First-principles data

Sn$_{4}$PbSi$_{3}$ in R3m, rhombohedral
functional: r²SCAN
heat of formation: 0.23 eV/atom

CsBr2 in C2/m
functional: evGW0@r2SCAN
calculated smallest valence-to-conduction band gap at the same k-point: 4.300 eV

Mg$_{3}$Cd$_{2}$ZnSe$_{6}$ in P3m1, trigonal
functional: LMBJ
electron effective mass: 0.24 m_e

TiRu$_{4}$Al$_{3}$ in I4/mmm, tetragonal
functional: HSE
heat of formation: -0.91 eV/atom

Ti$_{2}$FeIr$_{2}$PtAl$_{2}$ in P$\bar{4}$m2, tetragonal
functional: LAK
remark: doubtful: it includes the strain energy of another functional's geometry
heat of formation: -0.89 eV/atom

β1-Ni$_{3}$Si
functional: LDA
density of electronic states g(E) within roughly 0.2 eV on either side of the Fermi level: 0.526 states/eV per atom
average v$_{F}$: 1.534 10⁵ m/s
intraband plasma frequency ω$_{p}$ (isotropic average): 1.858 eV
ρ × λ (directional average): 24.54 10⁻¹⁶ Ω m²

cubic Laves phase TaCr$_{2}$, ε_[111] = +2%, uniaxial
functional: BEEF-vdW
average volume per atom: 14.0 Å³/atom
measured: unstrained TaCr2 (P63/mmc): volume 14.11 Å³/atom (diffraction)

W2Mo2Ir3Pt in Cmm2
functional: GGA-PBEsol
average volume per atom: 14.7 Å³/atom

Au$_{3}$AgZn$_{4}$ in R$\bar{3}$m, rhombohedral
functional: HSE
remark: without LO-TO splitting
highest Γ-point phonon frequency: 156 cm⁻¹

CuAu-ordered CuInSe$_{2}$, -1.5% isotropic strain within the (001) plane
functional: r²SCAN
E$_{strain}$: 2.299 meV/atom
average in-plane stress (tensile positive): -1.004 GPa

Sm$_{2}$ZnAl in P4/mmm, tetragonal
functional: GGA-PBEsol
longitudinal sound speed in the polycrystalline material: 3.438 km/s
transverse acoustic velocity v$_{T}$ in polycrystalline form: 1.985 km/s
elastic Debye temperature θ$_{D}$: 226.8 K

La$_{3}$Au$_{3}$Bi$_{2}$SbH$_{3}$ in R3, rhombohedral
functional: r2SCAN0
calculated E$_{g}$: 1.31 eV

GaAl$_{2}$Sb$_{3}$ in I$\bar{4}$m2, tetragonal, under 1.5 GPa
functional: GGA-PBEsol
average volume per atom: 28.3 Å³/atom

ordered In$_{0.25}$Al$_{0.25}$Ga$_{0.5}$Sb$_{0.75}$As$_{0.25}$ in Pm, monoclinic
functional: GGA-PBEsol
bulk elastic modulus: 51 GPa

Y$_{2}$C$_{3}$N$_{6}$ in C2/m, monoclinic
functional: SG4
remark: doubtful
harmonic mean of the directional hole effective masses: 1.537 m_e

Li$_{2}$TlAsI$_{6}$ in R$\bar{3}$, rhombohedral
functional: RS-DDH
calculated smallest valence-to-conduction band gap at the same k-point: 2.931 eV

CaZrP$_{2}$ in R$\bar{3}$m, rhombohedral
functional: PET-OMAD-S (machine-learned potential)
G$_{VRH}$: 52.61 GPa
E$_{VRH}$: 130.3 GPa
elastic stiffness coefficient c$_{11}$: 152.6 GPa
elastic stiffness coefficient c$_{12}$: 41.26 GPa
elastic stiffness coefficient c$_{13}$: 56.98 GPa
elastic stiffness coefficient c$_{33}$: 131.8 GPa

Sr$_{3}$Ag$_{2}$Cu$_{2}$P$_{4}$ in P$\bar{3}$m1, trigonal
functional: AM05
heat of formation: -0.59 eV/atom

Mg$_{2}$CoAg in P4/mmm, tetragonal, lattice fixed to that of Mg$_{2}$PtAg
functional: GGA-PBEsol
remark: doubtful
average v$_{F}$: 3.271 10⁵ m/s

Mo$_{2}$Sn$_{2}$PtS$_{10}$ in P$\bar{3}$m1, trigonal
functional: rVV10
magnetic moment: 0.01 μB per atom

MgIn$_{2}$SnAs$_{4}$ in I$\bar{4}$2m, tetragonal, +1% isotropic strain within the (001) plane
functional: HSE
average volume per atom: 28.3 Å³/atom

ordered PbZn$_{2}$S$_{2.5}$Se$_{0.5}$ in R3m, rhombohedral, lattice fixed to that of Hg$_{2}$Zn$_{4}$S$_{5}$Se
functional: r²SCAN
lowest q = 0 optical phonon frequency ν$_{opt}$ (minus sign if imaginary): -47.21 cm⁻¹

V$_{6}$WSn in Pm$\bar{3}$, cubic
functional: GGA-PBEsol
bulk resistivity at room temperature: 58.8 μΩ-cm

Co$_{2}$PtPdSi$_{2}$ in P4mm, tetragonal, ε_[110] = +2.25%, uniaxial
functional: HSE
remark: without LO-TO splitting
highest Γ-point phonon frequency: 444 cm⁻¹

Ba$_{2}$AlO$_{3}$Br in P4/nmm, tetragonal
functional: evGW0@r2SCAN
calculated smallest valence-to-conduction band gap at the same k-point: 5.479 eV

Au4SiP in R-3m
functional: PET-OMat-S (machine-learned potential)
heat of formation: 0.10 eV/atom

Tl$_{6}$WO$_{12}$ in R$\bar{3}$, rhombohedral
functional: HSE
remark: doubtful: it includes the strain energy of another functional's geometry
heat of formation: -0.90 eV/atom

W$_{2}$CuAl in Pmmm, orthorhombic
functional: r²SCAN
heat of formation: 0.18 eV/atom

ZrIrPtNi in Pmmm
functional: LDA
average volume per atom: 14.5 Å³/atom

ZrMoN$_{2}$ in Amm2, orthorhombic
functional: r²SCAN
heat of formation: -1.10 eV/atom

TiWSi in I4mm, tetragonal
functional: GGA-PBEsol
resistivity–mean free path product in the basal plane: 17.58 10⁻¹⁶ Ω m²
ρλ along the c-axis: 13.58 10⁻¹⁶ Ω m²

HfZr2Zn3 in P4/mmm
functional: r²SCAN
average volume per atom: 18.1 Å³/atom